With r²SCAN+rVV10, we obtain for KAgTe (Pnma, orthorhombic) an atomic volume of 28.4 Å^3/atom. Calculations on zinc rhodate spinel with r²SCAN yield an atomic volume of 11.1 Å^3/atom. Measurements on it find a volume of 11.12 Å³/atom (diffraction). Calculations on MgGa(HPO4)(PO4)·2H2O (P2_1, monoclinic) with r²SCAN+rVV10 yield an atomic volume of 9.7 Å^3/atom. With r²SCAN, we obtain for Mn3Zn11 (Immm, orthorhombic) an atomic volume of 14.7 Å^3/atom. Calculations on CuSb (Pmma, orthorhombic) with r²SCAN+rVV10 yield an atomic volume of 20.4 Å^3/atom. Calculations on 3R-copper(I) gallium oxide with HSE yield an atomic volume of 11.0 Å^3/atom. In experiments on it, the volume is 11.32 Å³/atom (diffraction). With r²SCAN, we obtain for Na2AgIn2 (R-3m, rhombohedral) an atomic volume of 22.7 Å^3/atom. Calculations on ordered Hf0.25Ti1.75Si2O7 (C2, monoclinic) with r²SCAN+U yield an atomic volume of 11.3 Å^3/atom. With r²SCAN+rVV10, we obtain for orthorhombic calcium hafnium oxide (Pnma, orthorhombic) an atomic volume of 12.6 Å^3/atom. With r²SCAN, we obtain for lanthanum orthoantimonate (Cmc2_1, orthorhombic) (spin polarization neglected) an atomic volume of 13.6 Å^3/atom. Calculations on Mg6GaGe2 (P-62m, hexagonal) with r²SCAN yield an atomic volume of 19.9 Å^3/atom. With optB86b-vdW, we obtain for AlAsS3 (C2/m, monoclinic) an atomic volume of 21.4 Å^3/atom. With r²SCAN, we obtain for Ga4SnSb2Te (I-42m, tetragonal) an atomic volume of 29.4 Å^3/atom. Calculations on YGa3 (P6_3/mmc, hexagonal) with r²SCAN+rVV10 yield an atomic volume of 18.9 Å^3/atom. With r²SCAN+U, we obtain for ZnMnO(AsO4) (Pnma) an atomic volume of 12.7 Å^3/atom. Calculations on Sr2PtAl (R3m, rhombohedral) with optB86b-vdW yield an atomic volume of 33.0 Å^3/atom.